Calculated properties

Crystal	Symmetry	System	Theory	Remark	Result	experimental value
Al5P3As2	R3m	+2.4% biaxial strain in the (0001) plane, other dimensions held	HSE06	-	theoretical smallest direct gap 2.846 eV	-
ZrMnCoGe	F-43m	+3% biaxial strain in the (001) plane, other dimensions held	HSE06	without LO-TO splitting	highest optical phonon frequency at Γ 264 cm-1	-
LaAgZnGa2	I-4m2	-	LDA	-	volume 19.1 Å3/atom	-
Mg2HgZnS4	I-42m, #121	-	MACE-MPA-0 (machine-learned potential)	-	volume 23.3 Å3/atom	-
CdGa4P4Se	R3m, #160	under uniaxial strain of +1% in the [0001] direction	PBEsol	-	theoretical band gap 1.12 eV	-
TiSn3S6Se2	R-3m, #166	-	SCAN	doubtful: it includes the strain energy of another functional's geometry	formation energy from the elements -0.64 eV atom⁻¹	-
Co2AgAl	P3m1, #156	under uniaxial strain of +1% in the [1-100] direction	r2SCAN	-	frequency of the lowest Γ-point optical mode (negative values denote imaginary frequencies) 68.77 cm-1	-
LiLa2AuO2Se2	P-4m2, #115	biaxially strained by +1.6% in the (001) plane	revPBE0	-	theoretical band gap 2.86 eV	-
Mo3WO12	Cm, #8	biaxially strained by +1.2% in the (001) plane	vdW-DF	-	volume 14.9 Å3/atom	-
ScCuGa2	R-3m, #166	-	PBEsol	-	mean ρ0 × λ over crystal directions 12.47 10⁻¹⁶ Ω m²; basal-plane resistivity scaling figure of merit (ρ0λ) 11.88 10⁻¹⁶ Ω m²; ρ0 × λ (∥ c) 13.85 10⁻¹⁶ Ω m²; isotropic Poisson ratio (VRH) 0.275; longitudinal wave velocity of the polycrystalline aggregate 5.027 km/s; speed of sound (shear waves, polycrystal) 2.802 km/s	-
antiperovskite Sr3SnO	-	under uniaxial strain of -0.8% in the [001] direction	PBEsol+D3	-	volume 25.8 Å3/atom	-
yttrium scandate	R3c, #161	-	HSE06	-	volume 12.8 Å3/atom	-
TiNi4Cu	F-43m	-	HISS	-	K0 204 GPa	-
fcc copper	-	biaxially strained by +0.5% in the (110) plane	MN12-L	-	theoretical band gap 0.00 eV	unstrained Cu (Fm-3m): band gap = 0 eV (a metal, no gap)
Pb5Se4Te	Immm	-	r2SCAN	doubtful	electron effective mass m* 0.16 m_e	-
MgTaVO2F8	Cm, #8	-	HSE06+D3(BJ)	-	volume 14.7 Å3/atom	-